Simulation summary

HSEsol run on In3Al2P2N2As (Pm), +3% uniaxial strain along [001] finished: calculated band gap E_g = 0.0 eV
rVV10 run on C8H20AsLiO4 (C2/c) (remark: doubtful: the gap is so narrow that the bands may be crossed or inverted) finished: calculated band gap E_g = 0.1 eV
GW (G₀W₀@r2SCAN) run on Mg2SnSiN4 (I-4), under biaxial strain of -1.5% in the (001) plane finished: calculated band gap E_g = 3.8 eV
DFT-PBEsol run on post-perovskite zinc metagermanate (remark: doubtful) finished: calculated band gap E_g = 1.5 eV
HSE06+D3 run on C22H10Cl4N2 (P-1) finished: calculated band gap E_g = 2.1 eV
DFT-HSE06 run on Ni5Cu7 (Cmmm) finished: calculated band gap E_g = 0.0 eV
DFT-HSE06 run on MgHgZn2TeSe3 (Cm) finished: calculated band gap E_g = 1.7 eV
HISS run on SrRu2Ga5 (Immm), shear strain of +1.5% between the [010] and [100] directions finished: calculated band gap E_g = 0.0 eV
B3LYP run on CuAgSb2Se4 (Pmn21), on the lattice of CuAgSb2S4 finished: calculated band gap E_g = 1.4 eV
HSEsol run on CoPdB2 (Pmc21), using the CoNiB2 cell parameters finished: calculated band gap E_g = 0.0 eV
DFT (LDA) run on C7H4Cl2O (P21) finished: calculated band gap E_g = 2.6 eV
optPBE-vdW run on Cu4Al3 (R3) finished: calculated band gap E_g = 0.0 eV; vs expt.: Cu4Al3 (monoclinic): band gap = 0 eV (metallic, no gap)
DFT-HSE06 run on lead monoxide (P63mc) finished: calculated band gap E_g = 2.1 eV; vs expt.: PbO (phase not stated): band gap = 1.9 eV (298 K)
rSCAN run on La2AuHgSi2 (P-6m2) finished: calculated band gap E_g = 0.0 eV
DFT-HSE06 run on ZnTe (Pnma), at 2 GPa finished: calculated band gap E_g = 1.8 eV; vs expt.: ZnTe (phase not stated) at ambient pressure: band gap = 2.26 eV (300 K, direct; zincblende and wurtzite not distinguished)
DFT-PBEsol run on Pb3Cu2Zn2P4 (P-3m1) finished: calculated band gap E_g = 0.0 eV
DFT-HSE06 run on Tl2Rb2TeSe (C2/c) finished: calculated band gap E_g = 0.9 eV
DFT-HSE06 run on Ge3Si (Pmma) finished: calculated band gap E_g = 1.0 eV
M11 run on beta-BBO (barium borate), -1% uniaxial strain parallel to [0001] finished: calculated band gap E_g = 11.7 eV; vs expt.: unstrained BaB2O4 (R3c): band gap = 6.2 eV (direct)
DFT-HSE06 run on Cs2SrTe2O8 (R-3m), using the Cs2SrSe2O8 cell parameters finished: calculated band gap E_g = 4.9 eV
HSE06+D3 run on Bi2OS2 (P4/nmm), 4 GPa finished: calculated band gap E_g = 1.2 eV; vs expt.: Bi2OS2 (tetragonal layered, CeOBiS2 type, P4/nmm) at ambient pressure: band gap = 0.99 eV (powder, diffuse reflectance)
PBEsol+SOC run on SrRhHgGa2 (P4/mmm) finished: calculated band gap E_g = 0.0 eV
HLE17 run on ZrSi4C5 (P3m1) finished: calculated band gap E_g = 1.2 eV
MS2 run on TiAlB4 (P6/mmm) finished: calculated band gap E_g = 0.0 eV
DFT-HSE06 run on Bi4Ti3O12 (I4/mmm), at 7.5 GPa finished: calculated band gap E_g = 3.3 eV; vs expt.: Bi4Ti3O12 (phase not stated) at ambient pressure: band gap = 3.2 eV
DFT-HSE06 run on Sc3AsSeS (Imm2), (001) in-plane biaxial strain of -1.5%, no out-of-plane cell relaxation finished: calculated band gap E_g = 0.0 eV
DFT-r2SCAN run on Mn2Fe3Al4 (P-3m1), at 8 GPa finished: calculated band gap E_g = 0.0 eV
DD-RSH-CAM run on lithium hexahydridoplatinate(IV) (Fm-3m), -2% uniaxial strain parallel to [110] finished: calculated band gap E_g = 4.4 eV
HSE12 run on Y2Ag4In3 (P-3m1) finished: calculated band gap E_g = 0.0 eV
r2SCAN+rVV10 run on C3I3N3 (R-3c), at 4.5 GPa finished: calculated band gap E_g = 2.3 eV
r2SCAN+rVV10 run on C32H34N2O2S2 (P-1) finished: calculated band gap E_g = 0.7 eV
MN12-SX run on RbGaP (C2/m) finished: calculated band gap E_g = 0.8 eV